Computed values

When SiO2 (P6222) (+1% biaxial strain in the (10-10) plane) is calculated with r2SCAN, the volume is 13.8 Å³/atom. In experiments on unstrained SiO2 (P6222), the volume is 13.23 Å³/atom (diffraction).
When wurtzite BeO (P63mc) (-1% biaxial strain in the (0001) plane) is calculated with PBEsol, the lattice constant a is 2.669 Å, the lattice constant c is 4.394 Å, the density is 3.064 g/cm³, the mean distance to the nearest neighbour is 1.634 Å, the shortest distance from Be to its first shell of neighbours is 1.634 Å and the longest distance from Be to its first shell of neighbours is 1.653 Å. When unstrained BeO (alpha, hexagonal, P63mc) is measured, the density is 3 g/cm³. When unstrained BeO (wurtzite, P63mc) is measured, a = 2.7, c = 4.38 Å.
We ran PET-OMat-S (machine-learned potential) on CoNiGeSi (Pmm2) (remark: doubtful: it relaxed to a cell whose proportions differ from the given one's by over 8%) and found that its volume is 12.3 Å³/atom.
We ran PBE on Sn3GeO8 (C2/m) ([100] axis strained by -4.5%, remaining dimensions unchanged) and found that its mean electron effective mass is 0.20 m_e.
We ran PBE on AlIn (Pm-3m) and found that its density is 5.226 g/cm³, its mean distance to the nearest neighbour is 3.082 Å, its lattice constant a is 3.558 Å and its shortest distance from In to another atom is 3.082 Å.
When VSi2 (I4/mmm) is calculated with PET-MAD-S 1.6 (machine-learned potential) (remark: without LO-TO splitting), the highest zone-center phonon frequency is 423 cm-1.
We ran PBEsol on Ag2PbAsI (P3m1) (+1.5% biaxial strain parallel to (0001)) and found that its lattice constant a is 4.484 Å, its lattice constant c is 7.780 Å, its density is 7.657 g/cm³, its mean distance to the nearest neighbour is 2.722 Å, its shortest distance from I to its first shell of neighbours is 2.950 Å and its longest distance from I to its first shell of neighbours is 3.582 Å.
When cubic SrHfO3 (Pm-3m) is calculated with WC, the volume is 13.8 Å³/atom.
When SiC3 (Imm2) (+3% uniaxial strain along [100], other dimensions held) is calculated with PBEsol, the hole mass (harmonic mean over directions) is 0.544 m_e, the energy relative to the unstrained cell is 13.58 meV/atom and the uniaxial stress, positive in tension is 17.61 GPa.
We ran MACE-MPA-0 (machine-learned potential) on Co3PdNi2 (P3m1) and found that its elastic constant C44 is 89.38 GPa, its Poisson's ratio (Hill average) is 0.286, its longitudinal speed of sound in a polycrystal is 5.908 km/s, its transverse speed of sound in a polycrystal is 3.233 km/s and its elastic Debye temperature is 471.1 K.
When BaCoFeAs2 (I-4m2) ((001) in-plane biaxial strain of +2%, no out-of-plane cell relaxation) is calculated with PBE+SOC, the density of states within about 0.2 eV of the Fermi level is 0.594 states/eV per atom.
When CsCl-type RbI (Pm-3m) is calculated with HSEsol, the calculated smallest direct gap is 4.447 eV. Measurements on RbI (NaCl structure, Fm-3m) find a band gap of 6.3 eV.
When SnPtS2Se2 (Pm) is calculated with PBE+D3(BJ), the lowest optical phonon at the zone centre (negative if imaginary) is 91.21 cm⁻¹.
We ran PBEsol on GdScO3 (P3m1) (cell parameters taken from LaScO3) and found that its calculated band gap is 3.05 eV.
We ran PBE+D3(BJ) on β-Si3N4 (P63/m) (P63 starting geometry) and found that its calculated smallest direct gap is 4.512 eV. As measured, Si3N4 (Fd-3m) has a band gap of 4.85 eV (powder, soft X-ray emission and absorption).
When MnSe (R-3m) ((0001) in-plane biaxial strain of +2%, no out-of-plane cell relaxation) is calculated with vdW-DF (remark: doubtful: it includes the strain energy of another functional's geometry), the energy relative to the unstrained cell is -16.78 meV/atom.